Calculated properties

At the PBE+D3(BJ) level, ordered GaP0.5Sb0.5 (P-4m2) (under biaxial strain of +2% in the (001) plane) shows a lowest optical phonon frequency at Γ (imaginary shown as negative) of 67.50 cm-1.
According to r²SCAN, ruthenium nickel silicide (RuNi2Si6) (P-3m1) has a calculated bandgap of 0.0 eV.
According to DFT-LDA, Li2BiCl5 (I4/m) has an average distance from each atom to its closest neighbor of 2.393 Å, a unit cell dimension c of 5.470 Å and a ⟨d_NN⟩ (Cl site, 2-fold coordination) of 2.376 Å.
According to PET-OMat-S (machine-learned potential), zincblende indium(III) antimonide (F-43m) (under biaxial strain of +2% in the (111) plane, other dimensions fixed) has an elastic strain energy of 7.228 meV/atom and a mean in-plane stress σ_∥ (positive = tensile) of 1.540 GPa.
At the GGA-PBEsol level, Zr5Sn3O (P63/mcm) shows a DOS near E_F (about ±0.4 eV) of 0.526 states/eV per atom.
At the GGA-PBE level, ordered Hf0.5Ti0.5VO4 (C222) (under biaxial strain of -1.5% in the (010) plane) shows a magnetic moment of 0.2 μB per atom.
According to CHGNet 0.3.0 (machine-learned potential), wurtzite gallium(III) phosphide (P6_3mc) (under biaxial strain of +2% in the (10-10) plane) has a lowest optical phonon frequency at Γ (imaginary shown as negative) of 57.79 cm-1.
According to GGA-PBE, γ′-tetracobalt nitride has a DOS near E_F (about ±0.2 eV) of 1.286 states/eV per atom, a spin polarization ratio near the Fermi energy of -81.23 % and a max. atomic spin moment m_s of 1.879 Bohr magnetons. In experiments on Co4N (Pm-3m), the ordered moment is 1.48 μB (film, for Co, 300 K, XMCD).